First-principles data

According to rev-vdW-DF2, HgP2 (No. 194) (biaxially strained by +3% in the (0001) plane) has a near-Fermi-level density of states (DOS, window half-width ≈ 0.2 eV) of 0.094 states/eV per atom, an elastic strain energy of 14.29 meV atom⁻¹ and an average in-plane stress (σ_xx + σ_yy)/2 (tensile > 0) of 2.921 GPa.
According to AM05, BaCa2Sn (Cmcm) (+1.6% biaxial strain in the (001) plane) has a near-Fermi-level density of states (DOS, window half-width ≈ 0.2 eV) of 0.525 states/eV per atom, an elastic strain energy of 2.100 meV atom⁻¹ and an average in-plane stress (σ_xx + σ_yy)/2 (tensile > 0) of 0.592 GPa.
According to PBEsol0, Pb2Sn6Se7S (No. 8) has a calculated energy gap of 1.43 eV.
According to DFT (PBEsol), PtRu2NiGe4 (No. 6) has a calculated energy gap of 0.00 eV.
According to HSE06 hybrid DFT, Y4SnPTe2 (No. 10) (ordered P2/m structure with 46% unlike-atom pairs) has a calculated energy gap of 0.00 eV.
According to r2SCAN meta-GGA, NiLi2CuO4 (P2/m) has a V/N of 8.6 A^3/atom.
At the HSE06 hybrid DFT level, cubic double perovskite Sr2CrTaO6 (antiferromagnetic order between adjacent (111) planes) shows a magnetization M of 0.00 Bohr magnetons per atom.
According to MACE-MPA-0 (machine-learned potential), Pb2Sb2Te3S2 (No. 8) has a V/N of 33.8 A^3/atom.
According to r2SCAN meta-GGA, MnPd3Zn4 (No. 123) has a magnetization M of 0.40 Bohr magnetons per atom.
According to r2SCAN meta-GGA, Cs2CoF5 (No. 123) has a magnetization M of 0.00 Bohr magnetons per atom.
According to DFT (PBEsol), ScTaFeGe2 (No. 12) (in the ScZrFeGe2 lattice) has a compression modulus of 116 GPa.
According to HSE06+D3, N3Br (No. 36) (4 GPa) has a m_e* of 1.23 m_0.
According to DFT (PBEsol), AlGaSSe2 (No. 8) (ordered Cm structure with 57% unlike-atom pairs) has a formation energy per atom of -0.73 eV/atom.
According to mBJ, Cu2CoI4 (No. 42) (remark: doubtful) has a harmonic mean of the directional hole effective masses of 1.251 m_0.
According to MACE-MPA-0 (machine-learned potential), AuNiCo6In4 (No. 156) has a V/N of 14.7 A^3/atom.
According to DFT (PBEsol), In2SnGeGa2Te6 (No. 38) has a V/N of 27.5 A^3/atom.
According to DFT (PBEsol), U3Sb4 (No. 220) (biaxially strained by +0.8% in the (111) plane) has a V/N of 25.9 A^3/atom. In the lab, unstrained U3Sb4 (I-43d) shows a volume of 27.02 Å³/atom (diffraction).
At the HSE06 hybrid DFT level, Hf2TaS5Te (No. 156) shows a calculated energy gap of 0.00 eV.
At the MS-PBEl level, Rh2Pt7 (No. 162) (remark: doubtful: it includes the strain energy of another functional's geometry) shows a formation energy per atom of -0.01 eV/atom.
At the DFT-LDA level, antiperovskite Ba3SnO (Pm-3m) (-1.5% uniaxial strain along [001]) shows a calculated energy gap of 0.00 eV.
At the DFT (PBEsol) level, Cs4Sr2Cl4IBr3 (No. 38) shows a m_e* of 0.37 m_0.
According to r2SCAN0, Lu2C2N4O (No. 15) has a calculated energy gap of 5.93 eV.
According to SevenNet-0 (machine-learned potential), Ru3PtNi2 (No. 65) has a formation energy per atom of 0.11 eV/atom.
At the r2SCAN meta-GGA level, beta-WB (No. 63) (biaxially strained by +2.4% in the (001) plane) shows a V/N of 10.6 A^3/atom. When unstrained WB (I41/amd) is measured, the volume is 10.27 Å³/atom (diffraction).
According to PET-OMat-S (machine-learned potential), MgCr2O4 (Fd-3m) (remark: not the ground state) has a v_L (polycrystal) of 8.174 km s⁻¹, a polycrystalline shear wave velocity of 4.484 km s⁻¹ and a Debye characteristic temperature from elastic data of 670.9 K.
According to MEAM (force field), Fe2CoNi5 (No. 47) (under uniaxial strain of -2.4% in the [001] direction) has a V/N of 11.2 A^3/atom.
At the rVV10 level, C2H12N12O4 (No. 15) (2 GPa) shows a calculated energy gap of 1.92 eV.
At the r2SCAN+D3(BJ) level, Y2H2BrI3 (No. 187) (ordered P3m1 structure with 15% unlike-atom pairs) shows a harmonic mean of the directional hole effective masses of 1.762 m_0 and a total energy with respect to the P3m1 configuration with 20% unlike-atom pairs of 0.643 meV atom⁻¹.
According to SevenNet-l3i5 (machine-learned potential), Pb4CGe3 (No. 156) (remark: doubtful: it relaxed to a cell whose proportions differ from the given one's by over 8%) has an elastic stiffness coefficient c44 of 5.45 GPa, a polycrystalline Poisson's ratio ν (Hill average) of 0.409, a v_L (polycrystal) of 2.645 km s⁻¹, a polycrystalline shear wave velocity of 1.036 km s⁻¹ and a Debye characteristic temperature from elastic data of 114.2 K.
According to DFT (PBEsol), BiNbO4 (Cmc21) (remark: doubtful) has a m_e* of 0.77 m_0.
At the GW (G0W0 from PBEsol) level, Li2SnF6 (P321) shows a calculated direct band gap of 9.666 eV.
At the RPA@r2SCAN level, CSe2 (No. 194) (4 GPa) shows a relative enthalpy ΔH vs. the P42/mnm polymorph of 734.4 meV atom⁻¹.